| compound | space group | system | functional | remark | result | observed |
|---|---|---|---|---|---|---|
| beta-trisilicon tetranitride | - | at 16 GPa | PBE | without LO-TO splitting | top optical phonon 1114 cm-1 | Si3N4 (P63/m) at ambient pressure: highest zone-centre phonon 1047 cm⁻¹ (Raman) |
| HfMo5CN5 | P3m1 | -4.5% biaxial strain in the (11-20) plane, other dimensions held | PBEsol | - | density of states within about 0.4 eV of the Fermi level 0.356 states/eV per atom; energy relative to the unstrained cell 129.1 meV/atom; mean in-plane stress, positive in tension -50.15 GPa | - |
| orthorhombic GaAl<sub>2</sub>BN<sub>4</sub> | No. 40 | - | PBE | - | mean electron mass 0.51 m_e | - |
| orthorhombic W<sub>3</sub>VS<sub>8</sub> | No. 25 | -1.6% uniaxial strain along [100] | PBE+D3(BJ) | - | volume 16.9 Å³/atom | - |
| LT-TiPtGe | - | +2.4% uniaxial strain along [001], other dimensions held | PBEsol | - | energy relative to the unstrained cell 5.916 meV/atom; uniaxial stress, positive in tension 5.021 GPa | - |
| orthorhombic VNiCu | No. 44 | - | PBEsol | - | volume 11.4 Å³/atom | - |
| trigonal InVTe<sub>3</sub> | No. 156 | +1% biaxial strain in the (0001) plane | LDA | - | density of states within about 0.2 eV of the Fermi level 0.664 states/eV per atom; spin polarisation near the Fermi level 93.90 %; largest spin moment on one atom 2.507 μB | - |
| rhombohedral NaLuS<sub>2</sub> (sodium lutetium sulfide) | No. 166 | +1.2% shear strain between [1-100] and [11-20] | PBE | without LO-TO splitting | top optical phonon 278 cm-1 | - |
| tetragonal Bi<sub>2</sub>FeAlO<sub>6</sub> | No. 123 | - | r2SCAN | doubtful | largest spin moment on one atom 3.960 μB | - |
| orthorhombic Ca<sub>2</sub>BiNbO<sub>6</sub> | No. 38 | - | PBEsol | - | volume 20.9 Å³/atom | - |
| orthorhombic Fe<sub>3</sub>CoPt<sub>4</sub>Ag<sub>4</sub> | No. 25 | - | PBE | - | net moment 1.06 μB/atom | - |
| Ta5Nb2Ru7 | P4/mmm | +1.5% biaxial strain in the (001) plane | PBEsol | - | volume 15.8 Å³/atom | - |